Computed values

crystal, symmetry, experiment, method, volume per atom [A^3/atom]
Al2SrH2, P-3m1, volume 16.75 Å³/atom (diffraction), GGA-PBEsol, 16.0